Crystal & Space group & System & Theory & Remark & Result & experiment \\
\hline
ZrN & P6₃/mmc & biaxial ε∥ = -1%, (0001) plane & GGA-PBE & - & (0001) out-of-plane strain 0.477 % & - \\
TiO₂ & P3₁21 & uniaxial strain ∥ [112̄0]: +1% & PET-MAD-S 1.6+D3(BJ) (machine-learned potential) & - & average volume per atom 20 Å3/atom & unstrained TiO2 (P42/mnm): volume = 10.40 Å³/atom (diffraction) \\
BaSrZr₂O₆ & Fm3̄m & - & GGA-PBEsol & - & D_calc 5.822 g/cc; mean nearest-neighbour distance 2.250 Å; lattice parameter a 8.312 Å; average distance from the Zr site to its 6 nearest neighbors 2.078 Å & - \\
Al₃AsSb₂ & I4̄m2 & - & PET-OMat-S (machine-learned potential) & without LO-TO splitting & highest-frequency Γ mode without LO–TO splitting 343 cm-1 & - \\
MgP2O6 & C2/c & - & GGA-PBE & - & average volume per atom 12 Å3/atom & - \\
Si-XII & - & - & EDIP (force field) & doubtful: it relaxed to a cell whose proportions differ from the given one's by over 8% & bulk elastic modulus 101 GPa & bulk modulus = 108 GPa (Si-XII (r8), pressure derivative fixed at 5, compression) \\
KLaAl2Ge2 & Pmm2 & - & GGA-PBEsol & - & ΔHf -0.3 eV/atom & - \\
CaZnO2 & P-6m2 & - & r²SCAN & - & electron band mass 0.24 m0 & - \\